Computed values

Cu2Cr3SbSe8 (R-3m), spins parallel | r²SCAN | highest spin moment of any atom: 3.095 μB
BaMn2F6 (P-31m), spins parallel | HSE | highest spin moment of any atom: 4.641 μB
orthorhombic MgNi2O3 (Cmmm) | HSE (remark: doubtful: the run may have ended in a false, metastable or unconverged electronic or spin state) | highest spin moment of any atom: 0.002 μB
LiCrTe2 (P-3m1), spins up-up-down | HSE | highest spin moment of any atom: 3.332 μB | energy relative to the ferromagnetically initialized state: -5.840 meV per Cr atom [expt.: LiCrTe2 (P-3m1): ordered moment 3.09 μB (for Cr, 1.8 K, neutron powder diffraction)]
orthorhombic FeCN2 (Cmcm) | HSEsol | highest spin moment of any atom: 3.526 μB
MgZnV2O6 (Amm2), spins up-up-down | GAM | highest spin moment of any atom: 1.111 μB | ΔE vs. the state converged from a ferromagnetic initial guess: 0.685 meV per V atom
rhombohedral Y2CoCrO6 (R-3) | r²SCAN | highest spin moment of any atom: 2.332 μB
β-CrPO4 (Cmcm), collinear AFM, moments changing sign from one (010) plane to the next | mBJ | highest spin moment of any atom: 2.752 μB [expt.: CrPO4 (β, CrVO4 type, Cmcm): ordered moment 2.5 μB (for Cr, neutron diffraction)]